| Formula | Symmetry | Case | Functional | Remark | Result | measured |
|---|---|---|---|---|---|---|
| Pt21As8 | Fm-3m | - | r2SCAN+rVV10 | - | net magnetic moment μ 0.00 μB per atom | - |
| CsCd4As3 | P4/mmm | - | r2SCAN+rVV10 | - | volume per atom 27.3 Å³ per atom | volume 27.29 Å³/atom (200 K, diffraction) |
| orthorhombic CdSe$_2$ | Pnnm | - | r2SCANh | - | calculated bandgap 0.94 eV | - |
| orthorhombic MnCr$_2$C$_2$ | Pnma | - | r2SCAN | - | formation energy from the elements 0.01 eV per atom | - |
| Th3Pt3Sb4 | I-43d | elements: metals | r2SCAN | - | lowest energy change on exchanging the positions of two dissimilar atoms 5.31 eV | - |
| LaNi2Ir3 | P6/mmm | - | r2SCAN | - | r2SCAN resistivity of a square wire of width 8 nm at room temperature 33.1 uOhm cm | - |
| tetragonal LuRbCs$_2$H$_6$ | I4/m | - | r2SCAN | - | volume per atom 22.4 Å³ per atom | - |
| tetragonal Sn$_4$Co$_7$Zr$_4$ | I-42m | - | r2SCAN | - | mass density 8.60 g/cm³; energy relative to the most stable decomposition products 20 meV per atom; atomisation energy per atom 4.98 eV per atom; N(E$_F$) 0.44 per eV per atom | - |
| trigonal W$_2$HfO$_8$ | P-31c | (0001) facet | r2SCAN+rVV10 | - | surface energy σ 0.30 J m-2 | - |
| orthorhombic AlPt$_2$Sr$_2$ | Immm | - | r2SCAN | - | net magnetic moment μ 0.00 μB per atom | - |
| fcc Co | - | (211) facet | r2SCAN | - | surface energy σ 2.69 J m-2 | Co (Fm-3m): mean surface energy 2.282 J/m² (high temperature, near melting point) |
| rhombohedral Zr$_4$Cu$_3$N$_4$S$_4$ | R-3m | - | r2SCAN | - | mass density 5.51 g/cm³; energy relative to the most stable decomposition products 56 meV per atom; atomisation energy per atom 5.72 eV per atom; N(E$_F$) 0.37 per eV per atom | - |
| tetragonal Al$_7$Cu$_{16}$LaCa$_5$ | P4/mmm | - | r2SCAN | - | modulus of rigidity 43 GPa; tensile modulus 110 GPa | - |
| orthorhombic Ti$_3$LiNa$_2$C$_3$ | Cmcm | - | r2SCAN | - | mass density 2.52 g/cm³; energy relative to the most stable decomposition products 790 meV per atom; atomisation energy per atom 4.38 eV per atom | - |
| orthorhombic Ta$_2$LaCsO$_7$ | Pmc2$_1$ | - | HSE06 | - | calculated minimum direct band gap 4.19 eV; calculated E$_g$ (with SOC) 4.18 eV | - |
| Lu2MgHfTe6 | P-31m | - | r2SCAN+rVV10 | - | formation energy from the elements -1.24 eV per atom | - |
| Hg2Hf2Zr2N3 | P-3m1 | - | r2SCAN | - | mass density 11.98 g/cm³; energy relative to the most stable decomposition products 32 meV per atom; atomisation energy per atom 5.73 eV per atom; N(E$_F$) 0.38 per eV per atom | - |
| MnSnO4 | P21/c | - | HSE06 | - | calculated bandgap 2.62 eV | - |
| monoclinic Ga$_3$InO$_6$ | Cm | - | r2SCAN+rVV10 | - | formation energy from the elements -1.99 eV per atom | - |
| triclinic TlGa$_5$O$_6$H$_6$F$_{12}$ | P-1 | - | derived from HSE06, and from the study of self-trapping (r2SCAN, with the carrier's self-interaction removed), with any spin-orbit correction | - | calculated energy gap, corrected for any spin-orbit coupling, minus the depth of the self-trapped hole (STH) state measured from the VBM 1.24 eV | - |
| orthorhombic Cr$_3$Lu$_2$O$_{12}$ | Pbcn | - | r2SCAN | - | formation energy from the elements -2.46 eV per atom | - |
| ScNbGe | P4/nmm | - | r2SCAN | - | maximum local magnetic moment 0.27 μB; magnetisation μ$_{0M}$ 0.13 T; magnitude of the spin polarisation P at the Fermi energy 26 %; energy change from FM to the most stable non-FM ordering 5 meV per magnetic atom | - |
| antifluorite Na$_2$O | - | - | HSE06 | - | calculated minimum direct band gap 3.59 eV | - |
| tetragonal Tl$_2$VO$_8$As | I-4m2 | - | r2SCAN+rVV10 | - | net magnetic moment μ 0.00 μB per atom | - |
| rhombohedral In$_{11}$Ni$_9$Rb$_2$ | R-3m | - | r2SCAN+rVV10 | - | calculated bandgap 0.00 eV | - |
| B5O6Cl3 | R-3c | Be on B's site | r2SCAN+rVV10, against HSE06's band edges | relaxed again to a c axis 17% shorter than its try's | acceptor level above the VBM 2.72 eV; deepest defect level measured from the nearest band edge 2.72 eV | - |
| tetragonal Ti$_2$CsOTe$_2$ | P4/mmm | - | r2SCAN+rVV10 | - | volume per atom 25.2 Å³ per atom | - |
| orthorhombic TiTl$_2$O$_5$ | Pnma | start: r²SCAN | GW (G₀W₀@r2SCAN) | - | calculated bandgap 1.78 eV | - |
| HfNb3Re2B4 | Amm2 | - | r2SCAN | - | formation energy from the elements -0.77 eV per atom | - |
| CaSnTe2 | P4/mmm | - | r2SCAN | - | r2SCAN electronic dielectric constant 22.27 | - |
| hexagonal AgBaP | P6$_3$/mmc | - | r2SCAN | - | mass density 5.84 g/cm³; energy relative to the most stable decomposition products -64 meV per atom; atomisation energy per atom 3.65 eV per atom | - |
| rhombohedral Al$_4$La$_7$CsGe$_4$As$_2$Te$_2$ | R-3m | - | r2SCAN+rVV10 | - | formation energy from the elements -1.16 eV per atom | - |